{"formula": "rhombohedral In2ScGaO6", "sg": "R3, no. 146", "case": "neutral vacancy on the Sc sublattice, 40 atoms per supercell", "xc": "PBEsol", "computed maximum gap around the Fermi energy [eV]": 2.158, "computed occupied-unoccupied gap [eV]": 0.000}
{"formula": "hexagonal Li8TiO6", "sg": "P63cm, no. 185", "case": "neutral F interstitial, 30 atoms per supercell", "xc": "PBEsol", "computed maximum gap around the Fermi energy [eV]": 2.704, "computed occupied-unoccupied gap [eV]": 1.152}
{"formula": "Pb2ZrTiO6", "sg": "I4mm", "case": "N substituting for O (next to 1 Zr), 1 in 18", "xc": "r2SCAN", "computed maximum gap around the Fermi energy [eV]": 1.353, "computed occupied-unoccupied gap [eV]": 0.000}
{"formula": "GaZnAlO4", "sg": "R3m", "case": "neutral Ga-on-Zn antisite, 28-atom cell", "xc": "PBEsol", "computed maximum gap around the Fermi energy [eV]": 1.947, "computed occupied-unoccupied gap [eV]": 0.000}
{"formula": "trigonal CdZnO2", "sg": "P3m1, no. 156", "xc": "r²SCANh", "computed maximum gap around the Fermi energy [eV]": 1.190, "computed occupied-unoccupied gap [eV]": 1.190}
{"formula": "hexagonal MoSSe", "sg": "P-6m2, no. 187", "case": "neutral vacancy on the Mo sublattice (next to 6 Se), 24 atoms per supercell", "xc": "HSE06", "remark": "doubtful: the step to a band edge, which was taken from another method's bands, may not hold here", "computed maximum gap around the Fermi energy [eV]": 0.251, "computed occupied-unoccupied gap [eV]": 0.251, "measured": "MoSSe (P3m1): optical gap = 1.68 eV (film, 1 layer, photoluminescence)"}
{"formula": "tetragonal Cd2SeTe", "sg": "P-4m2, no. 115", "xc": "GLLB-SC", "computed maximum gap around the Fermi energy [eV]": 1.205, "computed occupied-unoccupied gap [eV]": 1.205}
{"formula": "monoclinic PbMoO4", "sg": "C2/c, no. 15", "xc": "PBEsol", "computed maximum gap around the Fermi energy [eV]": 2.538, "computed occupied-unoccupied gap [eV]": 2.538}
{"formula": "tetragonal Sr2ZnN2", "sg": "I4/mmm, no. 139", "xc": "mBJ", "computed maximum gap around the Fermi energy [eV]": 1.618, "computed occupied-unoccupied gap [eV]": 1.618}
{"formula": "tetragonal CdAl2O4", "sg": "I41/amd, no. 141", "case": "In substitutional on Cd, 1 out of 4", "xc": "PBE", "computed maximum gap around the Fermi energy [eV]": 2.298, "computed occupied-unoccupied gap [eV]": 0.000}
{"formula": "InGaAl2O6", "sg": "R3", "xc": "HSE06@PBE", "computed maximum gap around the Fermi energy [eV]": 4.479, "computed occupied-unoccupied gap [eV]": 4.479}
{"formula": "BiSbSe2Te", "case": "Cl substitutional on Se (next to 1 Bi and 2 Sb) in a sheet, 1 out of 8", "xc": "RPBE+D3", "computed maximum gap around the Fermi energy [eV]": 0.839, "computed occupied-unoccupied gap [eV]": 0.000}
{"formula": "GaAlO3", "sg": "R32", "xc": "revPBE+D3", "computed maximum gap around the Fermi energy [eV]": 4.162, "computed occupied-unoccupied gap [eV]": 4.162, "measured": "GaAlO3 (alloy, R-3c): band gap = 6.45 eV (film, XPS energy-loss onset)"}
{"formula": "alpha-cristobalite GeO2", "sg": "P41212, no. 92", "case": "F substitutional on O, 1 out of 16", "xc": "PBEsol", "computed maximum gap around the Fermi energy [eV]": 1.925, "computed occupied-unoccupied gap [eV]": 0.408, "measured": "undoped GeO2 (rutile, P42/mnm): band gap = 4.6 eV (single crystal, spectroscopic ellipsometry)"}
{"formula": "BiSbSeTe2", "case": "neutral vacancy on the Te sublattice (next to 2 Bi and 1 Sb) in a sheet, 20 atoms per supercell", "xc": "HSE06", "computed maximum gap around the Fermi energy [eV]": 0.871, "computed occupied-unoccupied gap [eV]": 0.871}
{"formula": "BiSbS3", "case": "Pb substitutional on Bi in a sheet, 1 out of 4", "xc": "HSEsol", "computed maximum gap around the Fermi energy [eV]": 0.909, "computed occupied-unoccupied gap [eV]": 0.000, "highest spin moment of any atom [μB]": 0.095}
{"formula": "tetragonal HfThSi2O8", "sg": "I-4m2, no. 119", "xc": "HSE06", "computed maximum gap around the Fermi energy [eV]": 6.468, "computed occupied-unoccupied gap [eV]": 6.468}
{"formula": "GeSi2N4", "sg": "P21/m", "case": "neutral Ge vacancy, 28-atom cell", "xc": "AM05", "remark": "doubtful: the moment doesn't fit the electron count, so bands are partly filled on this k-mesh", "computed maximum gap around the Fermi energy [eV]": 3.195, "computed occupied-unoccupied gap [eV]": 0.000}
{"formula": "monoclinic MgZn4S4Se", "sg": "Cm, no. 8", "case": "neutral vacancy on the S sublattice (site 3 of 4), 30 atoms per supercell", "xc": "HSE06@PBE", "computed maximum gap around the Fermi energy [eV]": 2.546, "computed occupied-unoccupied gap [eV]": 2.546}
{"formula": "orthorhombic Sn2Si5Ge7", "sg": "Imm2, no. 44", "case": "neutral Ge antisite on the Sn site, 28 atoms per supercell", "xc": "HSE06", "computed maximum gap around the Fermi energy [eV]": 0.696, "computed occupied-unoccupied gap [eV]": 0.696}
{"formula": "monoclinic Y2Hf2O7", "sg": "C2/m, no. 12", "xc": "HSE06", "computed maximum gap around the Fermi energy [eV]": 5.946, "computed occupied-unoccupied gap [eV]": 5.946}
{"formula": "α-Si3N4", "case": "Ge substitutional on Si (site 2 of 2), 1 out of 12", "xc": "LDA", "computed maximum gap around the Fermi energy [eV]": 4.277, "computed occupied-unoccupied gap [eV]": 4.277, "measured": "undoped Si3N4 (P31c): optical gap = 5.6 eV (powder, diffuse reflectance edge)"}
{"formula": "triclinic GaAlS3", "sg": "P-1, no. 2", "case": "Br substitutional on S (next to 3 Al and 1 Ga), 1 out of 18", "xc": "RPBE+D3", "remark": "doubtful: the moment doesn't fit the electron count, so bands are partly filled on this k-mesh", "computed maximum gap around the Fermi energy [eV]": 1.505, "computed occupied-unoccupied gap [eV]": 0.000}
{"formula": "rhombohedral Zn3InAlO6", "sg": "R3m, no. 160", "case": "neutral interstitial O, 33 atoms per supercell", "xc": "HSE06@PBE", "computed maximum gap around the Fermi energy [eV]": 2.825, "computed occupied-unoccupied gap [eV]": 2.825}
{"formula": "orthorhombic Hf3TiO8", "sg": "Fmm2, no. 42", "case": "Bi substitutional on Hf (8-fold site), 1 out of 6", "xc": "HSE06", "computed maximum gap around the Fermi energy [eV]": 3.679, "computed occupied-unoccupied gap [eV]": 0.000}
{"formula": "SnSSe", "sg": "P3m1", "xc": "PBE+D3(BJ)", "computed maximum gap around the Fermi energy [eV]": 0.398, "computed occupied-unoccupied gap [eV]": 0.398, "measured": "SnSSe (alloy, P-3m1): band gap = 1.59 eV (nanostructure, diffuse reflectance)"}
{"formula": "trigonal In3Ga2AlP6", "sg": "P3m1, no. 156", "case": "neutral Al antisite on the In site (site 3 of 3), 36 atoms per supercell", "xc": "PBE", "remark": "doubtful", "computed maximum gap around the Fermi energy [eV]": 0.816}
{"formula": "SnPtS4", "sg": "P2/m", "xc": "PBE0@PBE", "computed maximum gap around the Fermi energy [eV]": 1.974, "computed occupied-unoccupied gap [eV]": 1.974}
{"formula": "Cu2WP2Cl2", "case": "Nb substituting for W in a sheet, 1 in 4", "xc": "HSE06", "computed maximum gap around the Fermi energy [eV]": 1.077, "computed occupied-unoccupied gap [eV]": 1.077, "net μ_spin per cell [μB]": 1, "highest spin moment of any atom [μB]": 0.194}
{"formula": "cubic Ga4As3P", "sg": "P-43m, no. 215", "case": "Si substitutional on Ga, 1 out of 16", "xc": "PBEsol", "computed maximum gap around the Fermi energy [eV]": 0.391, "computed occupied-unoccupied gap [eV]": 0.000, "measured": "Ga4As3P (alloy, F-43m): band gap = 1.72 eV (film, photoluminescence)"}
{"formula": "rhombohedral Li2MgMn3O8", "sg": "R-3m, no. 166", "case": "neutral H interstitial, 28 atoms per supercell", "xc": "vdW-DF", "computed maximum gap around the Fermi energy [eV]": 0.822, "computed occupied-unoccupied gap [eV]": 0.000}
{"formula": "monoclinic In5P2As3", "sg": "Cm, no. 8", "case": "neutral vacancy on the As sublattice (site 2 of 3), 30 atoms per supercell", "xc": "HSE03", "computed maximum gap around the Fermi energy [eV]": 0.421, "computed occupied-unoccupied gap [eV]": 0.000, "highest spin moment of any atom [μB]": 0.090, "measured": "In5P2As3 (alloy, F-43m): band gap = 0.79 eV (film, 77 K, photoluminescence)"}